Simulation summary

Cu2Bi2O2SSe (No. 99), uniaxial strain ε = +1.2% along [001]; HSE06+D3(BJ); calculated lowest direct bandgap 1.700 eV; energy relative to the unstrained structure 0.563 meV atom⁻¹; σ (uniaxial, tension positive) 0.978 GPa [observed: unstrained BiCuOS0.5Se0.5 (alloy, P4/nmm): band gap = 0.89 eV (infrared diffuse reflectance)]
Ti2Ge5C7 (No. 160), under biaxial strain of -1.2% in the (0001) plane; r2SCAN0; calculated lowest direct bandgap 2.961 eV
Al6PAs5 (No. 115); DFT-PBEsol; volume 22 Å³ per atom
Ba2PbF6 (No. 71); PBE0; calculated band-gap energy 7.1 eV
SiH4 (No. 217); mTASK; calculated band-gap energy 11.7 eV
NiCuAl2 (No. 160); PET-OMat-S (machine-learned potential); volume 13 Å³ per atom
Ti3Co2Ir3 (No. 189), uniaxial strain ε = -3.6% along [0001]; optB88-vdW; mean density of states in a window of roughly ±0.2 eV centred on E_F 0.986 states/eV per atom
Hf2MnRu (No. 225); rMS-RPBEl; volume 16 Å³ per atom
B2 TiCo (Pm-3m), +3% biaxial strain in the (110) plane; DFT (r2SCAN); volume 14 Å³ per atom
Pb4SnSe2Te3 (No. 160); r2SCAN+SOC (remark: doubtful: it includes the strain energy of another functional's geometry); formation enthalpy -0.4 eV per atom
CaAuZn2Sn (No. 42); N12; volume 21 Å³ per atom
SrPtO3 (No. 63); N12 (remark: doubtful: it includes the strain energy of another functional's geometry); formation enthalpy -1.5 eV per atom
ZnPb2HgS4 (No. 111); DFT-PBEsol (remark: doubtful: the cell is unstable against strain in DFT); single-crystal elastic constant C11 53.13 GPa; single-crystal elastic constant C12 44.70 GPa; single-crystal elastic constant C13 47.80 GPa; single-crystal elastic constant C33 72.13 GPa; single-crystal elastic constant C44 -33.96 GPa
Sc2NbB6 (No. 191); AM05; calculated band-gap energy 0.0 eV
Mg2CuAlSe4 (I-42m), +3% biaxial strain in the (100) plane, other dimensions held; SOGGA; softest optical mode frequency at q = 0 (negative if unstable) 65.99 cm^-1
In5B2AsSb6 (R3m); DFT (r2SCAN) (remark: without LO-TO splitting); highest phonon wavenumber at q = 0 (without LO–TO splitting) 583 cm^-1